Calculated properties

Calculations on SrCa2LaLuFe2Nb2As2N6S (I4mm) with r²SCAN yield a largest atomic moment of 2.84 μB, a magnetisation of 0.00 T, a size of the spin polarisation at Fermi level of 0.00 % and a lead of parallel spins over the best other order of -333 meV per magnetic atom.
With PBEsol+DMFT at 600 K with a fixed double counting, paramagnetic, we obtain for rhombohedral La2Co15Ni2 (R-3m, #166) (double counting: fixed, bands: pbesol, kelvin: 600) a paramagnet's gap by DMFT of 0.0 eV, a mass enhancement by DMFT of 2.20, an electronic heat capacity coefficient γ by DMFT, per formula unit of 363.2 mJ/(mol K²), a paramagnet's largest lasting local moment along one axis by DMFT of 0.83 μB and a largest instantaneous local moment along one axis by DMFT of 1.62 μB.
Calculations on triclinic Cu3HfO5 (P-1, #2) with r2SCAN+U yield a calculated band gap of 1.51 eV.
With r²SCAN, we obtain for the (01-12) surface of trigonal YCuS2 (P3m1, #156) a surface energy of 0.54 J/m².
Calculations on monoclinic SiS2 (P2_1/c, #14) with r2SCAN+rVV10 yield a formation energy of -0.75 eV per atom. When SiS2 (Ibam) is measured, the formation enthalpy is -250.6 kJ/mol (298 K).
With HSE, we obtain for orthorhombic Fe2GeO5 (Pmc2_1, #26) a volume of 15.7 Å³ per atom.
With r²SCAN, we obtain for monoclinic Ta2MoN5 (C2/m, #12) a formation energy of -0.87 eV per atom.
With r²SCAN, we obtain for tetragonal MoB (I4_1/amd, #141) a bulk modulus of 326 GPa. In experiments on it, the bulk modulus is 311 GPa (powder, angle-dispersive X-ray diffraction in a diamond anvil cell).
With r²SCAN, we obtain for tetragonal Li6TiSi (P4/nmm, #129) a density of 1.32 g/cm³, an energy above competing phases of 95 meV/atom, a cohesive energy of 2.48 eV/atom and a states at Fermi level of 0.48 per eV per atom.
Calculations on triclinic Zn2V2O7 (P-1, #2) (wavelength: 589) with HSE06 with independent particles, at 589 nm yield a refractive index at 589 nm, if that lies below the direct gap, on HSE06's bands of 2.14 and a birefringence at 589 nm, if that lies below the direct gap, on HSE06's bands of 0.138.
Calculations on ZnIn2SiN4 (I-4) with r²SCAN yield a net magnetic moment of 0.00 μB per atom.
Calculations on tetragonal Y2Si (P4/nmm, #129) with r²SCAN yield a density of 4.48 g/cm³, an energy above competing phases of 101 meV/atom, a cohesive energy of 4.90 eV/atom and a states at Fermi level of 0.59 per eV per atom.
Calculations on trigonal Cu4CrSe5 (P-3m1, #164) with r2SCAN+rVV10 (remark: the magnetic order is undecided) yield a largest atomic moment of 2.94 μB, a magnetisation of 0.17 T, a size of the spin polarisation at Fermi level of 8 % and a lead of parallel spins over the best other order of 1 meV per magnetic atom.
Calculations on hexagonal SrTi2H6 (P6_3/mmc, #194) with r²SCAN yield a density of 3.66 g/cm³, an energy above competing phases of 70 meV/atom, a cohesive energy of 3.31 eV/atom and a states at Fermi level of 0.05 per eV per atom.
With r2SCAN+U, we obtain for monoclinic K4Fe3GaO8 (Cc, #9) a largest atomic moment of 3.71 μB, a magnetisation of 0.00 T and a lead of parallel spins over the best other order of -149 meV per magnetic atom.
With r²SCAN, we obtain for monoclinic VO2 (P2_1/c, #14) a strongest hopping in the frontier d bands of 0.324 eV, a spread of the frontier d orbitals' levels of 0.61 eV, a width W of the frontier d bands of 2.55 eV and a dimensions in which the strong hoppings join the ions of 3.
With GGA-PBEsol, we obtain for MnFeB (P63mc) a net magnetic moment of 0.00 μB per atom.
With r2SCAN+rVV10, we obtain for rhombohedral Bi2NiTcO6 (R3, #146) a gain of the lowest order found, collinear or not, over the try's own of 0.0 meV per magnetic atom, a gain of a non-collinear order with the crystal held of 0.0 meV per magnetic atom, a gain of a non-collinear order over the lowest collinear one of 0.0 meV per magnetic atom, a gain of a non-coplanar order over the lowest flat or collinear one of 0.0 meV per magnetic atom, a lead of the lowest order, collinear or not, over parallel spins of 69 meV per magnetic atom and a magnetisation with spins free to turn of 0.09 T.
Calculations on orthorhombic NaFeGeO4 (Pnma, #62) with r²SCAN yield a volume of 10.1 Å³ per atom.
With PET-OMat, harmonic, on a structure that the potential relaxed and DFT didn't, we obtain for monoclinic SmAlSF4 (C2/m, #12) a lowest optical phonon at Γ (negative if imaginary) by a learned potential of 31 cm⁻¹, a highest phonon at Γ without the LO shift by a learned potential of 649 cm⁻¹, a lowest phonon among the waves that double the cell (negative if imaginary) by a learned potential of 22 cm⁻¹ and a top of the phonon spectrum by a learned potential of 690 cm⁻¹.
Calculations on tetragonal TaVO4 (I4_1md, #109) with r2SCAN+U yield a density of 7.38 g/cm³.
Calculations on Ag2ZnSiS4 (I-4) with the RPA on formation and cohesion (on r2SCAN's orbitals) yield a formation energy by the RPA of -0.63 eV per atom and a cohesive energy by the RPA of 3.38 eV per atom.
With GGA-PBEsol, we obtain for the (111) surface of orthorhombic Mo4CH2 (Pbam, #55) a surface energy of 2.80 J/m².
Calculations on Pt3Ge5 (Pnma) with r²SCAN yield a volume of 17.9 Å³ per atom.
With r2SCAN+DMFT at 600 K with a fixed double counting, paramagnetic, we obtain for monoclinic Fe7CoB16 (Pm, #6) (double counting: fixed, bands: r2scan, kelvin: 600) a paramagnet's gap by DMFT of 0.0 eV, a mass enhancement by DMFT of 1.25, an electronic heat capacity coefficient γ by DMFT, per formula unit of 20.5 mJ/(mol K²), a paramagnet's largest lasting local moment along one axis by DMFT of 0.22 μB and a largest instantaneous local moment along one axis by DMFT of 1.65 μB.
With r²SCAN, we obtain for orthorhombic SrTeF6 (Fdd2, #43) a density of 4.40 g/cm³ and a cohesive energy of 4.17 eV/atom.
With r²SCAN, we obtain for monoclinic ZrTi3CrMn3Fe4 (Pm, #6) a formation energy of -0.13 eV per atom.
With r2SCAN+U, we obtain for Mo3ReO12 (P4) (no spin) a volume of 13.7 Å³ per atom.
With r²SCAN, we obtain for orthorhombic Co2Ni (Cmcm, #63) a volume of 10.6 Å³ per atom.
Calculations on orthorhombic Hf2CuSi3 (Pnma, #62) with r²SCAN yield a formation energy of -0.46 eV per atom.
Calculations on the (11-1) surface of Fe7As17 (C2/m) with r²SCAN yield a surface energy of 0.85 J/m².
With r2SCAN+rVV10, we obtain for monoclinic Co3Ag3Sb4 (Pm, #6) (remark: the magnetic order is undecided) a largest atomic moment of 0.82 μB, a magnetisation of 0.00 T and a size of the spin polarisation at Fermi level of 1 %.